Computed values

Formula	Space group	Case	Theory	Remark	Theoretical bandgap energy [eV]	observed
AlTc2	I4/mmm, no. 139	-0.75% uniaxial strain along [001]	optB88-vdW	-	0.0	-
GaYSrO4	I4mm, no. 107	-	DFT-r2SCAN	doubtful: the pseudopotential, basis or grid may have caused an error	4.3	-
InGaZnO4	R3m	-	DFT-PBEsol	-	1.2	InGaZnO4 (R-3m): band gap = 3.27 eV (powder, optical gap)
Ga6AlScO12	P1, no. 1	+1.5% biaxial strain in the (001) plane	DFT-HSE06	-	4.1	-
Mn4Na4PAs3	P4mm, no. 99	+1.6% biaxial strain in the (100) plane, other dimensions held	DFT-PBEsol	doubtful: the gap is so narrow that the bands may be crossed or inverted	0.1	-
GaIn3N3As	P3m1, no. 156	+1% biaxial strain in the (11-20) plane	WC	-	0.0	-
Zn2InAl3O8	R-3m	-	WC	-	2.8	-
PbTaSe2	P-6m2, no. 187	-	DFT (LDA)	-	0.0	band gap = 0 eV (a metal, no gap)
B2 ZrPd	Pm-3m	-	DFT-PBE	-	0.0	-
W2NbTaS4Se4	P-6m2, no. 187	-1.6% biaxial strain in the (0001) plane	optB88-vdW	-	0.0	-
KLaTe2	R-3m	-2% uniaxial strain along [1-100]	PBEsol+D3	-	1.4	-
AuCsF2	R-3m, no. 166	-	PBE+D3(BJ)	-	0.4	-
TiSiC2	P63mc, no. 186	-	DFT-HSE06	-	2.0	-
η-AuSn4	Ccce	-0.5% biaxial strain in the (001) plane	WC	-	0.0	-
MoW	Cmmm, no. 65	+0.8% uniaxial strain along [001]	DFT-PBE	-	0.0	-
SnSi3O8	C2/m, no. 12	C2/m order	HSE06@PBE	-	5.6	-
Zn5S4Te	I-4m2, no. 119	-4.5% biaxial strain in the (001) plane, other dimensions held	DFT (LDA)	-	1.1	-
VGaC2	P3m1, no. 156	+1% biaxial strain in the (0001) plane	DFT-r2SCAN	-	0.0	-
MgCdTe2	I-42d	-	DFT-PBE	-	1.4	-
SnInAu	Cm, no. 8	-	DFT-PBEsol	-	0.0	-
Ru4Ta3Ti	Cmmm, no. 65	-	DFT-PBE	-	0.0	-
Te	Pm-3m, no. 221	at 4.5 GPa	LDA+SOC	-	0.0	Te (P3121) at ambient pressure: band gap = 0.34 eV (crystalline Te)
Rb2TeI6	Fm-3m	-	DFT-PBE	-	1.3	Rb2TeI6 (P4/mnc): optical gap = 1.46 eV (300 K, diffuse reflectance)
InCo2Sb	P21, no. 4	+1.5% uniaxial strain along [001], other dimensions held	DFT-r2SCAN	-	0.0	-
GeSi3	P-6m2	+0.75% biaxial strain in the (11-20) plane	DFT-HSE06	-	0.9	-
Al4SeS3	P3m1, no. 156	-	DFT (LDA)	-	1.1	-
PbC3	P-4m2, no. 115	-	DFT-PBE	-	0.0	-
GaIn3As4	P-43m, no. 215	-	HSEsol	-	0.2	In0.75Ga0.25As (alloy, F-43m): band gap = 0.57 eV (12 K, band-to-band photoluminescence peak)
ZnMg2O3	P-3m1, no. 164	+2% uniaxial strain along [0001]	GW (G0W0@PBE)	-	4.7	-
rutile MgF2	P42/mnm	-	GW (G0W0@LDA)	-	11.8	band gap = 12.2 eV
ZnCd2MgO4	P3m1, no. 156	+2.4% biaxial strain in the (10-10) plane, other dimensions held	DFT-PBEsol	doubtful: the gap is so narrow that the bands may be crossed or inverted	0.1	-
LaYPt4Ga4	P4mm	at 8 GPa	DFT-PBEsol	-	0.0	-